Computed values

Crystal & Symmetry & Method & Remark & E$_{form}$ [eV per atom] & expt. \\
\hline
monoclinic NbTiWSi$_6$ & P2 & PBEsol & - & -0.59 & - \\
tetragonal Al$_2$Pt & P4/mmm & r2SCAN & - & -0.66 & Al2Pt (Fm-3m): formation enthalpy = -252 kJ/mol (quoted from the de Boer and Pretorius compilations) \\
L12 titanium trialuminide & - & r2SCAN & - & -0.42 & TiAl3 (I4/mmm): formation enthalpy = -148 kJ/mol (at 298 K, by direct reaction calorimetry) \\
GaS & R3m & PBE+D3(BJ) & - & -0.72 & GaS (P63/mmc): formation enthalpy = -209.3 kJ/mol (298 K) \\
TaWO4 & Cmmm & PBEsol & doubtful: it includes the strain energy of another functional's geometry & -2.25 & - \\
monoclinic Ga$_2$AlN$_3$ & C2/m & r2SCAN & - & -0.58 & - \\
trigonal Pd$_4$Au$_3$Ag$_2$Sn$_3$ & P$\bar{3}$m1 & MACE-MPA-0 (machine-learned potential) & - & -0.27 & - \\
tetragonal NaLaIrO$_4$ & I4mm & PBE & - & -1.81 & - \\
tetragonal ordered Sc$_{0.4}$In$_{0.4}$Al$_{0.2}$N & I4mm & PBEsol & doubtful: it includes the strain energy of another functional's geometry & -1.14 & - \\
rhombohedral CuNbO$_3$ & R$\bar{3}$c & SevenNet-l3i5 (machine-learned potential) & - & -1.80 & - \\
TiNbN2 & P2/m & PBEsol & doubtful: it includes the strain energy of another functional's geometry & -1.79 & - \\
Bi2Pb2O7 & Fd-3m & r2SCAN & - & -1.07 & - \\
hexagonal LiHgC$_{12}$ & P6/mmm & r2SCAN & doubtful: it relaxed to a cell whose proportions differ from the given one's by over 8% & -0.09 & - \\
tetragonal Pb$_2$CoN$_2$ & I4/mmm & PBEsol & not the ground state & 0.61 & - \\
hexagonal SnMoS$_4$ & P$\bar{6}$m2 & MACE-MPA-0+D3(BJ) (machine-learned potential) & - & -0.53 & - \\
rhombohedral lanthanum aluminum oxide & - & LDA & - & -3.66 & formation enthalpy = -3588 kJ/mol for La2Al2O6 (298 K) \\
BaHfS3 & P4mm & PBE & - & -1.83 & - \\
HfNb & R-3m & PET-OMat-S (machine-learned potential) & - & 0.21 & - \\
Ge3Si & P63mc & SevenNet-l3i5 (machine-learned potential) & - & 0.02 & - \\
tetragonal WAl & P4/mmm & PET-OMat-S (machine-learned potential) & - & 0.09 & - \\
rhombohedral Cs$_4$MgAs$_2$Cl$_{12}$ & R$\bar{3}$m & LDA & doubtful: it includes the strain energy of another functional's geometry & -1.72 & - \\
tetragonal ordered Hg$_{0.5}$Zn$_{0.5}$Te & P$\bar{4}$m2 & PBE & - & -0.32 & - \\
orthorhombic Ca$_2$In$_2$O$_5$ & Ima2 & LDA & doubtful: it includes the strain energy of another functional's geometry & -2.50 & - \\
trigonal Zn$_6$SSe$_5$ & P3m1 & PET-OMat-S (machine-learned potential) & - & -0.72 & - \\